Calculated properties

crystal & space group & lab value & method & result \\
\hline
cubic Pd$_3$MnS$_4$ & P$\bar{4}$3n, #218 & - & r²SCAN & density 5.93 g/cm³; energy above competing phases 28 meV/atom; cohesive energy 4.02 eV/atom; states at Fermi level 0.07 per eV per atom \\
monoclinic La$_2$TeI$_4$ & P2$_1$/m, #11 & - & r2SCAN+D4 & density 5.35 g/cm³; energy above competing phases 30 meV/atom \\
hexagonal SnAl$_2$Au$_2$ & P6$_3$/mmc, #194 & - & r²SCAN & density 9.45 g/cm³; energy above competing phases 9 meV/atom; cohesive energy 3.79 eV/atom; states at Fermi level 0.25 per eV per atom \\
hexagonal Hg$_2$Rb & P6/mmm, #191 & - & r²SCAN & volume 35.9 Å³/atom \\
monoclinic Co$_2$Tl$_5$Cl$_{10}$ & P2, #3 & - & r2SCAN+U & volume 31.4 Å³/atom \\
orthorhombic Cs$_2$P$_2$S$_6$ & Immm, #71 & - & HSEsol & volume 30.4 Å³/atom \\
tetragonal MgO (magnesium oxide) & I4$_1$md, #109 & MgO (Fm-3m): volume 9.35 Å³/atom (300 K, diffraction) & r2SCAN+U & volume 9.6 Å³/atom \\
cubic perovskite NiTlF$_3$ & - & - & r2SCAN+U & calculated least direct gap 3.55 eV \\